Crystal & Functional & V/N [Å3/atom] & experiment \\
\hline
gallium(III) phosphide (GaP) & PBEsol & 20.1 & volume = 20.24 Å³/atom (diffraction) \\